First-principles data

At the MACE-MPA-0 (machine-learned potential) level, KNaSe (P4/nmm, tetragonal) shows a ΔE_f of -1.12 eV atom⁻¹.
Experimentally, Ta2Al (P42/mnm) has a band gap of 0 eV (metallic, no gap). According to HSEsol+SOC, Ta2Al (I4/mmm, tetragonal) has a calculated bandgap energy of 0.00 eV.
According to hybrid DFT (HSE06), BaCaSr4In2O2 (I4/mmm) has a bulk modulus of 40 GPa.
According to DFT (r2SCAN), Ir4Cu3 (R3, rhombohedral) has a DOS within ~0.2 eV of E_F of 0.926 states/eV per atom.
Measurements on SnO2 (P42/mnm) find a band gap of 3.6 eV (bulk). At the GLLB-SC level, pyrite-type SnO2 (Pa-3) shows a calculated direct gap E_g,dir of 3.069 eV.
At the DFT (PBEsol) level, Sr2Na2NiO2Se2 (I4/mmm, tetragonal) (remark: doubtful) shows a maximum local spin moment of 0.742 μB.
At the HSE12s level, Nb2AsP (R3m, rhombohedral) shows a calculated bandgap energy of 0.00 eV.
Experimentally, ZnTe (P63mc) has a band gap of 2.3 eV (nanostructure, micro-photoluminescence of single nanowires at room temperature). At the DFT (r2SCAN) level, wurtzite ZnTe (P63mc) (+2.4% biaxial strain in the (0001) plane, other dimensions held) shows a calculated direct gap E_g,dir of 1.622 eV.
As measured, unstrained ZrSiO4 (I41/a) has a highest zone-centre phonon of 887 cm⁻¹ (298 K, Raman). At the PET-OMAD-S+D3(BJ) (machine-learned potential) level, reidite (ZrSiO4) (I41/a) (+2.4% biaxial strain in the (001) plane, other dimensions held) (remark: without LO-TO splitting) shows a top zone-centre optical mode of 820 cm^-1.
According to DFT (PBEsol), Hf2V2CN3 (P4/mmm) has a bulk modulus of 275 GPa.
According to MACE-MPA-0 (machine-learned potential), Sr2AgAuAsPO8 (Amm2, orthorhombic) has a mean atomic volume of 15.3 Å³ per atom.
At the DFT (PBEsol) level, Pb4Se3Te (R3m, rhombohedral) shows a ΔE_f of -0.27 eV atom⁻¹.